Computed values

formula  space group  system  functional  remark  result  experiment
GaBiAg2O4  P-3m1  -  MACE-MPA-0 (machine-learned potential)  -  VRH shear modulus G 22.60 GPa; Young's modulus (Voigt–Reuss–Hill average) 62.88 GPa; elastic stiffness constant C11 109.5 GPa; elastic stiffness constant C12 76.86 GPa; elastic stiffness constant C13 68.65 GPa; elastic stiffness constant C33 272.8 GPa  -
Cd2SSe  P4/mmm  -1.6% uniaxial strain along [001]  DFT (PBEsol)  -  total energy per atom referenced to zero strain 1.922 meV/atom; tension-positive uniaxial stress -1.667 GPa  -
Pt4MoNbSi6  Pm  uniaxial strain ∥ [010]: -1.5%  DFT (PBE)  -  average volume per atom 15.2 Å³/atom  -
MoRb4S4  P-43m  -  HSE03  -  largest single-site spin moment (m_max) 1.530 μB  -
Ta2Se5  Cmmm  -  DFT (PBE)  -  maximum first-shell Ta–neighbour separation r_max 2.665 angstrom  -
Ru2Co2Cu3Al7  P4mm  +2.4% biaxial strain in the (001) plane  AM05  -  near-Fermi-level density of states (DOS, window half-width ≈ 0.4 eV) 0.455 states/eV per atom; largest single-site spin moment (m_max) 0.000 μB  -
B2 iron rhodium  -  -  DFT (PBEsol)  -  near-Fermi-level density of states (DOS, window half-width ≈ 0.2 eV) 1.010 states/eV per atom; average band velocity magnitude at E_F 3.034 10⁵ m/s; spin polarization P close to the Fermi level -75.41 %; VRH shear modulus G 85.83 GPa; Young's modulus (Voigt–Reuss–Hill average) 228.4 GPa; elastic stiffness constant C11 289.8 GPa  Young's modulus 170 GPa (measured Young's modulus)
ordered Ta0.5Nb0.5P  Pmm2  -  MACE-MPA-0 (machine-learned potential)  -  average volume per atom 15.5 Å³/atom  -
infinite-layer FeSrO2  -  -  DFT (PBE)  -  average volume per atom 13.5 Å³/atom  volume 13.84 Å³/atom (diffraction)
NiAl2O4  Fd-3m  +1.5% uniaxial strain along [110]  DFT (PBEsol)  -  density 4.450 g/cc; avg. NN distance r_NN 1.914 angstrom; minimum first-shell coordination distance d_min of O 1.907 angstrom; maximum first-shell O–neighbour separation r_max 1.945 angstrom; mean lateral strain ε_lat -0.585 %  unstrained NiAl2O4 (Fd-3m): density 4.45 g/cm³ (293 K)
BaSrTi2O6  P4/mmm  -  revPBE  doubtful  directional harmonic mean hole mass ⟨1/m_h*⟩⁻¹ 1.156 m0  -
barium boride (BaB6)  Pm-3m  -1.5% (111) biaxial strain  PET-OMat-S (machine-learned potential)  -  total energy per atom referenced to zero strain 5.029 meV/atom; average in-plane normal stress (+ tensile, − compressive) -4.924 GPa  -
TaBiBa2O6  P4/mmm  -  CHGNet 0.3.0 (machine-learned potential)  -  average volume per atom 16.4 Å³/atom  -
2H-molybdenum(IV) telluride  -  ε = +3.6% along [1-100], all other strain components zero  rVV10  doubtful  average electron effective mass 0.84 m0  -
Ag3Ir3Mo2W4  Pm  -2% (001) biaxial strain  r2SCAN meta-GGA  -  average volume per atom 15.1 Å³/atom  -
Ruddlesden-Popper distrontium titanate  I4/mmm  uniaxial strain ∥ [100]: +1%  r2SCAN meta-GGA  -  total energy per atom referenced to zero strain 0.863 meV/atom; tension-positive uniaxial stress 2.187 GPa  -
Ba3HfTi2O9  P4/mmm  -1% uniaxial strain along [001]  DFT (PBE)  -  computed minimum direct band gap 1.915 eV  -
ilmenite FeTiO3  -  -  DFT (PBEsol)  -  net spin moment 0.80 Bohr magnetons per atom  -
Cu2AgCo5  Pm  -  DFT (PBE)  -  minimum first-shell coordination distance d_min of Ag 2.561 angstrom; maximum first-shell Ag–neighbour separation r_max 2.625 angstrom  -
InCo2Ge  Fm-3m  -  DFT (PBE)  -  average volume per atom 13.9 Å³/atom  -
NbSi2C2Sn  P3m1  -  DFT (PBEsol)  -  near-Fermi-level density of states (DOS, window half-width ≈ 0.2 eV) 0.685 states/eV per atom  -
GaIn2N2As  Imm2  -  r2SCAN meta-GGA  -  min. optical phonon freq. at Γ (imag. as negative) 92.67 1/cm  -
MnCrO4  P21/m  uniaxial strain ∥ [001]: +1.6%  PBE+U  -  largest single-site spin moment (m_max) 3.117 μB  -
AgF  Pm-3m  -2% biaxial strain in the (001) plane  DFT (PBEsol)  without LO-TO splitting  highest Γ-point phonon frequency 177 1/cm  unstrained AgF (NaCl structure, Fm-3m): zone-centre TO phonon 5.1 THz